DFT results

- orthorhombic CrSi<sub>2</sub> (No. 70): r²SCAN atomic volume 11.6 Å^3/atom [experiment: CrSi2 (P6422): volume = 12.02 Å³/atom (diffraction)]
- Sc4Sb3AsO12 (R3m): GGA-PBEsol atomic volume 14.5 Å^3/atom
- monoclinic Zn<sub>5</sub>In<sub>2</sub>TeSe<sub>7</sub> (No. 8): HSE atomic volume 25.8 Å^3/atom
- antifluorite Rb2O (Fm-3m): PET-OMat-S (machine-learned potential) atomic volume 27.0 Å^3/atom [experiment: volume = 25.52 Å³/atom (diffraction)]
- U2BiN2 (I4/mmm): GGA-PBEsol atomic volume 18.3 Å^3/atom [experiment: volume = 19.37 Å³/atom (diffraction)]
- Bi2SeSCl2 (Pmc21): r2SCAN+D3(BJ) atomic volume 27.3 Å^3/atom
- orthorhombic Zr<sub>3</sub>HfTi<sub>2</sub>GeSi<sub>2</sub> (No. 38): PET-MAD-S 1.6 (machine-learned potential) atomic volume 18.5 Å^3/atom
- monoclinic Mg<sub>3</sub>Pd<sub>4</sub>Sb (No. 12): r²SCAN atomic volume 16.3 Å^3/atom
- rhombohedral KZrTe<sub>2</sub> (No. 160): r²SCAN atomic volume 31.6 Å^3/atom
- triclinic Ga<sub>3</sub>BN<sub>2</sub>As<sub>2</sub> (No. 1): r²SCAN atomic volume 14.6 Å^3/atom
- B20 PtAl (No. 198): GGA-PBEsol atomic volume 14.4 Å^3/atom
- orthorhombic SrIr<sub>2</sub>Si<sub>2</sub> (No. 69): PET-OMAD-S (machine-learned potential) atomic volume 17.5 Å^3/atom
- tetragonal WPd<sub>4</sub> (No. 87): r²SCAN atomic volume 14.8 Å^3/atom
- tetragonal PbO (No. 129): rev-vdW-DF2 atomic volume 20.5 Å^3/atom [experiment: volume = 19.65 Å³/atom (30 K, diffraction)]
- monoclinic ordered Zr<sub>1.5</sub>Ti<sub>0.5</sub>B (No. 8): r²SCAN atomic volume 16.0 Å^3/atom
- Lu6PS4 (Cmcm): HISS atomic volume 20.4 Å^3/atom
- orthorhombic ZrTi<sub>2</sub>Ir (No. 40): r²SCAN atomic volume 17.0 Å^3/atom
- BaN3Br (P21/m): r²SCAN atomic volume 20.7 Å^3/atom
- orthorhombic Mg<sub>5</sub>BeNiO<sub>8</sub> (No. 71): GGA-PBEsol atomic volume 9.2 Å^3/atom
- monoclinic ordered Sn<sub>0.4</sub>Ge<sub>0.6</sub>S<sub>0.2</sub>Te<sub>0.1</sub>Se<sub>0.7</sub> (No. 6): MACE-MPA-0 (machine-learned potential) (remark: doubtful: it relaxed to a cell whose proportions differ from the given one's by over 8%) atomic volume 27.6 Å^3/atom
- Nb2MnFe2Al (Cmcm): PET-OMat-S (machine-learned potential) atomic volume 13.8 Å^3/atom
- RuSn (Pm-3m): r2SCAN+SOC atomic volume 16.5 Å^3/atom
- Hf3Mo2Pd (Cmmm): r²SCAN atomic volume 18.0 Å^3/atom
- tetragonal SrZn<sub>2</sub>Ge<sub>2</sub> (No. 129): r2SCAN+SOC atomic volume 20.2 Å^3/atom
- monoclinic Ba<sub>2</sub>SiS<sub>5</sub> (No. 8): GGA-PBEsol atomic volume 26.0 Å^3/atom
- trigonal Ba<sub>8</sub>CaSe<sub>3</sub>Te<sub>6</sub> (No. 157): GGA-PBEsol atomic volume 38.4 Å^3/atom
- orthorhombic CaAl<sub>4</sub> (No. 69): PET-MAD-S 1.6 (machine-learned potential) atomic volume 21.0 Å^3/atom
- tetragonal Ti<sub>3</sub>IrRh<sub>2</sub> (No. 123): r2SCAN+D3(BJ) atomic volume 14.5 Å^3/atom
- monoclinic Co<sub>2</sub>Pt<sub>2</sub>Cu<sub>3</sub> (No. 12): GGA-PBEsol atomic volume 12.4 Å^3/atom
- tetragonal ordered Cs<sub>0.5</sub>Rb<sub>1.5</sub>PdH<sub>4</sub> (No. 81): GGA-PBEsol atomic volume 21.0 Å^3/atom
- tetragonal ordered Zr<sub>0.5</sub>Ti<sub>1.5</sub>Ge (No. 107): r²SCAN atomic volume 17.2 Å^3/atom
- monoclinic ordered Mg<sub>0.5</sub>Cd<sub>0.5</sub>Se<sub>0.25</sub>Te<sub>0.75</sub> (No. 6): GGA-PBEsol atomic volume 31.9 Å^3/atom